Calculated properties

| Crystal | Space group | Case | Functional | Remark | Result | experiment |
|---|---|---|---|---|---|---|
| As2 Te1 Zn1 | No. 160 | +1% biaxial strain in the (0001) plane, other dimensions held | r²SCAN+D3(BJ) | doubtful | me* 0.23 m_e | - |
| Ba2GeO4 | P21/c | - | SCAN | - | calculated smallest valence-to-conduction band gap at the same k-point 4.835 eV | - |
| ScIn3AlN5 (scandium indium aluminum nitride) | No. 160 | - | PBEsol | - | me* 0.12 m_e | - |
| β-InSe | No. 194 | at 2 GPa | GW (G0W0@r²SCAN) | - | calculated smallest valence-to-conduction band gap at the same k-point 1.455 eV | InSe (P63/mmc) at ambient pressure: band gap 1.34 eV (12 K, photoluminescence) |